Calculated properties

GGA-PBEsol run on L10 FeNi finished: net moment = 1.65 μB/atom; vs measured: Fe0.5Ni0.5 (alloy, Fm-3m): saturation moment per atom = 1.65 μB (magnetisation)
GGA-PBEsol run on cobalt oxide (CoO), slab cut parallel to the (001) plane, around 12 angstroms thick, outermost cobalt swapped out for magnesium finished: net moment = 1.00 μB/atom
GGA-PBEsol run on manganese niobium arsenide (MnNbAs2), slab cut parallel to the (10-10) plane, around 9 angstroms thick, outermost arsenic swapped out for phosphorus finished: net moment = 0.83 μB/atom
r²SCAN run on CoFe [Cmmm], (100) surface, 5.6 Å film finished: net moment = 2.43 μB/atom
SCAN run on iridium rhodium platinum oxide (IrRhPt2O8) [Immm, No. 71] finished: net moment = 0.10 μB/atom
GGA-PBEsol run on CaMg9FeCo intermetallic [P-6m2, No. 187] finished: net moment = 0.18 μB/atom
GGA-PBEsol run on sodium ruthenium iridium oxide (Na4RuIrO6) [C2, No. 5] finished: net moment = 0.25 μB/atom
GGA-PBEsol run on yttrium holmium nitride (YHoN2) [P4/mmm, No. 123] finished: net moment = 1.01 μB/atom